With DFT-HSE06, we obtain for cubic K2WO4 (potassium tungstate) (space group Fd-3m, cubic) a calculated band gap E_g of 6.53 eV.
With GAM, we obtain for triclinic ordered Ta0.5Nb0.5As1.25P0.75 (space group P1, triclinic) a mixing enthalpy with respect to Cm TaNbAs4 and Cm TaNbP4 of 37.86 meV per atom.
Calculations on VSb2 (space group I4/mcm) (-1% biaxial strain in the (110) plane) with PET-OMat-S (machine-learned potential) yield a mean atomic volume of 20.1 Å3/atom. In experiments on unstrained VSb2 (I4/mcm), the volume is 20.18 Å³/atom (293 K, diffraction).
Calculations on rhombohedral CoPbF6 (space group R-3, rhombohedral) with PET-OMat-S (machine-learned potential) yield a minimum optical phonon frequency ω_min at the Γ point (imaginary modes negative) of 93.85 cm^-1.
With HSE12s, we obtain for Ta6NiPt3 (space group Amm2) (+1.5% biaxial strain in the (100) plane, other dimensions held) a calculated band gap E_g of 0.00 eV.
Calculations on Cu2CdTiS2Se2 (space group Fmm2) with PET-OMat-S (machine-learned potential) yield a mean atomic volume of 22.1 Å3/atom.
With DFT-HSE06, we obtain for tetragonal TaNbMoAl (space group P4mm, tetragonal) a mean atomic volume of 16.7 Å3/atom.
With DFT-PBEsol, we obtain for Ir2CoNi (space group C2/m) a density of states N(E) averaged over approximately E_F ± 0.2 eV of 1.364 states/eV per atom, a mean Fermi velocity ⟨v_F⟩ of 3.278 10⁵ m/s, a spin polarisation of the electronic states near the Fermi level of -12.65 % and a maximum spin magnetic moment on a single atom of 1.519 μB.
Calculations on tetragonal K2NaSbO4 (space group I-4, tetragonal) with DFT-r2SCAN yield a calculated band gap E_g of 3.39 eV.
With DFT-HSE06, we obtain for monoclinic Rb2Ag2ThO4 (space group C2/m, monoclinic) a calculated band gap E_g of 3.42 eV.
Calculations on hexagonal TaTiN2 (space group P-62m, hexagonal) with PET-OMAD-S (machine-learned potential) yield a Voigt–Reuss–Hill shear modulus of 185.6 GPa, an E_Hill of 456.4 GPa, an elastic constant C11 of 516.6 GPa, an elastic constant C12 of 129.5 GPa, an elastic constant C13 of 148.0 GPa and an elastic constant C33 of 666.9 GPa.
Calculations on monoclinic Rb2LaScS4 (space group P2/m, monoclinic) with DFT-PBEsol yield a hole effective mass (harmonic mean over directions) of 0.613 mₑ, a Voigt–Reuss–Hill shear modulus of 26.38 GPa, an E_Hill of 66.32 GPa, a ν (Hill average) of 0.257 and a longitudinal wave speed c_L in a polycrystal of 4.634 km s⁻¹.
With LDA (VWN), we obtain for trigonal CoPdAg2In (space group P3m1, trigonal) (+0.8% biaxial strain in the (0001) plane) a calculated band gap E_g of 0.00 eV.
Calculations on tetragonal Rb2MgCl4 (space group I4/mmm, tetragonal) with DFT-PBEsol yield an ω_max(Γ) of the simulation cell of 283.0 cm^-1.
With DFT-PBEsol, we obtain for YRu2Ga2C (space group P4/mmm) a formation energy from the elements of -0.44 eV per atom.
Calculations on orthorhombic Li2GeSe3 (space group Imm2, orthorhombic) with PET-MAD-S 1.6+D3(BJ) (machine-learned potential) yield a minimum optical phonon frequency ω_min at the Γ point (imaginary modes negative) of 49.84 cm^-1.
With DFT-r2SCAN, we obtain for trigonal ScGa4AlP6 (space group P3m1, trigonal) (remark: doubtful) an electron effective mass of 1.55 mₑ.
With MACE-MPA-0 (machine-learned potential), we obtain for orthorhombic ordered Ga0.5Al1.5NP (space group Cmm2, orthorhombic) a mean atomic volume of 15.1 Å3/atom.
Calculations on orthorhombic Ba3SrAsBiO (space group Imm2, orthorhombic) with WC (remark: doubtful: it includes the strain energy of another functional's geometry) yield a mixing enthalpy with respect to I4mm Sr4AsBiO and I4mm Ba4AsBiO of -12.31 meV per atom.
Calculations on orthorhombic Ga5Sb3Se3 (space group Pmm2, orthorhombic) with DFT-PBEsol yield a bulk modulus B of 34 GPa.
With HSE06+BSE, we obtain for nitratine (NaNO3) (space group R-3c) a lowest direct exciton binding energy of 5.050 eV.
With r2SCAN+D3(BJ), we obtain for trigonal ordered GaTe0.125Se0.875 (space group P3m1, trigonal) (remark: without LO-TO splitting) an ω_max(Γ) of 307 cm^-1.
Calculations on orthorhombic ScMoN3 (space group Ama2, orthorhombic) (+1.5% biaxial strain in the (100) plane) with MACE-MPA-0 (machine-learned potential) yield a mean atomic volume of 13.5 Å3/atom.
With DFT-r2SCAN, we obtain for rhombohedral InB4NP4 (space group R3m, rhombohedral) an electron effective mass of 0.38 mₑ.